Compound  Symmetry  System  experiment  Functional  Remark  Result
hexagonal CaPtO3  P6_322, hexagonal  -  -  HSE06  -  heat of formation -1.58 eV/atom
LaNbPO  P4/nmm  (100) surface, 8.0 Å film  -  MS0  doubtful: it includes the strain energy of another functional's geometry  γ_surf 1.41 J/m^2
monoclinic Bi2Sb4STe8  Cm, monoclinic  -  -  r²SCAN+D3(BJ)  -  heat of formation -0.19 eV/atom
orthorhombic Ta6Mo5Co(001) slab  Immm, orthorhombic  13.5 Å thick film  -  optPBE-vdW  -  electron work function 4.82 eV
tetragonal Hf2CrN3(001) slab  I4/mmm, tetragonal  13.1 Å thick film  -  r²SCAN  -  γ_surf 1.12 J/m^2
hexagonal BaSr2Ag6(10-10) slab  P6/mmm, hexagonal  7.1 Å thick film  -  r²SCAN  -  γ_surf 0.73 J/m^2
cubic Nb6MnAl  Pm-3, cubic  neutral V_{Mn}, supercell size: 32 atoms  -  rMS-RPBEl  -  density of states N(E) averaged over approximately EF ± 0.4 eV 0.878 states/eV per atom
rhombohedral AuSb  R-3m, rhombohedral  Bi_{Sb}, substituted fraction x = 1/14  -  vdW-DF  doubtful: it includes the strain energy of another functional's geometry  ΔE_sub -0.05 eV
MnCrAlO4 spinel  Imma, orthorhombic  -  -  r²SCAN  -  highest spin moment of any atom 4.148 μB
orthorhombic U3O8  Cmmm, orthorhombic  -  U3O8 (C222): volume 15.08 Å³/atom (diffraction)  SevenNet-l3i5 (machine-learned potential)  -  mean atomic volume 15.4 Å³ per atom
Z phase (NbCrN)  -  (101) surface, 5.5 Å thick film  -  PBEsol+DMFT  -  largest lasting magnetic moment of any d shell in the paramagnetic regime 0.889 μB; largest instantaneous d-electron local moment 2.345 μB; ratio of the quasiparticle effective mass to the band mass 1.477
monoclinic Rb2H2Te  C2/c, monoclinic  -  -  r²SCAN  -  heat of formation -0.74 eV/atom
monoclinic Hf2Zr3C5(100) slab  C2/m, monoclinic  14.2 Å thick film  -  HISS  doubtful: it includes the strain energy of another functional's geometry  γ_surf 4.32 J/m^2
orthorhombic Zn2VO4  Imma, orthorhombic  Au_{Zn} (4-fold site), substituted fraction x = 1/8  -  PBEsol+DMFT  -  largest lasting magnetic moment of any d shell in the paramagnetic regime 0.809 μB; largest instantaneous d-electron local moment 1.597 μB
monoclinic Ga3Al2Sb5(100) slab  C2, monoclinic  9.7 Å thick film  -  PBEsol  -  electron affinity 4.18 eV
triclinic Ag3Br2Cl2  P-1, triclinic  S_{Br}, substituted fraction x = 1/10  -  r²SCAN  -  ΔE_sub 1.54 eV